DFT-LDA predicts that NiAs-type palladium monoantimonide(112̄0) surface (8.1 Å film) has a work function of 4.97 eV. SevenNet-l3i5+D3(BJ) (machine-learned potential) predicts that a substitutional chlorine impurity at the sulfur site (Cl_S) (site 2 of 4) in SnZrS₄ [#164] (1 in 24) has a substitution energy of -0.62 eV. r2SCAN meta-GGA predicts that neutral interstitial aluminum (Alᵢ) in Al₄GeO₈ [#12] (26-atom cell) has a largest shift of a host atom of 1.917 Å. DFT (PBEsol) predicts that GeSiO₄(001) surface [#113] (5.6 Å film) has a surface energy of 1.30 J/m². DFT (PBE) gives Al₂Ru(100) surface [#139] (9.5 Å film) a computed band gap of 0.00 eV. In experiments on bulk Al2Ru (Fddd), the band gap is 0.3 eV (polycrystal, 95% dense, Arrhenius fit of resistivity above 500 K). MACE-MPA-0 (machine-learned potential) predicts that Ge₂Se₃S [#1] has a bulk modulus of 12 GPa. DFT (PBE) predicts that B substituting for Si (site 3 of 3) in Ge5Si3 [P3m1] (1 in 12) has a lattice constant a of 3.944 Å, a lattice constant c of 13.00 Å, a mean distance from the doped site to its 4 nearest neighbours of 2.179 Å and a change in volume per atom of -2.670 %. DFT (PBE) predicts that Pb substituting for In (site 2 of 4) in In2GaSb3 [Pm] (25% Pb) has a computed gap between filled and empty levels of 0.000 eV. PET-OMat-S+D3(BJ) (machine-learned potential) predicts that a (100) slab of MgSiO₃ (magnesium metasilicate) [#12] (5.2 Å film) has a surface energy of 1.22 J/m². DFT (PBEsol) gives GaBP₂ [#115] a shear modulus (Hill average) of 84.03 GPa, a Young's modulus (Hill average) of 203.4 GPa, a Poisson's ratio (Hill average) of 0.211, a longitudinal speed of sound in a polycrystal of 7.742 km/s, a transverse speed of sound in a polycrystal of 4.688 km/s and an elastic Debye temperature of 619.1 K. SCC-DFTB (tight binding) gives the (110) surface of Ag [Fm-3m] (5.7 Å film) a density of states at the Fermi level of 0.261 states/eV per atom. DFT-LDA predicts that a 2D form of PtHfSe₂Te₂ has a density of states within about 0.4 eV of the Fermi level of 0.256 states/eV per atom. AM05 predicts that PdMnGe [#189] has a volume of 14.2 Å³ per atom. Experiment gives it a volume of 15.17 Å³/atom (diffraction). DFT (PBE) predicts that SnGe₃ [#156] (remark: doubtful) has a density of states within about 0.4 eV of the Fermi level of 0.141 states/eV per atom. DFT (PBEsol) gives Zn₂SeTe(112̄0) surface [#156] (8.3 Å film) an electron affinity of 3.59 eV. DFT (PBEsol) predicts that GaIn₃P₄(010) surface [#8] (6.1 Å film) has a surface energy of 0.67 J/m². DFT-LDA predicts that a 2D form of paraguanajuatite (dibismuth triselenide) (1 layer) has a computed smallest direct gap of 1.205 eV. When Bi2Se3 (tetradymite-type, 6 quintuple layers, R-3m) is measured, the optical gap is 0.5 eV (few layers, film, 6 layers, optical absorption). PBE+D3 gives a substitutional arsenic impurity at the selenium site (As_Se) in GeSSe [#156] (1 in 9) (remark: doubtful: it includes the strain energy of another functional's geometry) a substitution energy of 1.06 eV. DFT (PBEsol) predicts that Zn₆Se₂STe₃ [#157] has a formation energy of -0.51 eV per atom. DFT (PBEsol) predicts that TiZrSi₄ [#38] has a volume of 15.2 Å³ per atom. DFT (PBEsol) predicts that BaSrTiSnO6 [I-4] has a lattice constant a of 5.665 Å and a lattice constant c of 8.055 Å. HSE06 hybrid DFT gives In₃P₂Sb(100) surface [#44] (8.7 Å film) an electron affinity of 3.67 eV. r2SCAN meta-GGA gives Pd₂CaAs₂(100) surface [#139] (6.4 Å film) a surface energy of 0.90 J/m². AM05 predicts that a substitutional cadmium impurity at the bismuth site (Cd_Bi) in Bi₂YO₄Cl [#123] (25% Cd) (remark: doubtful) has a net spin moment of the cell of 0.063 μB and a largest spin moment on one atom of 0.012 μB.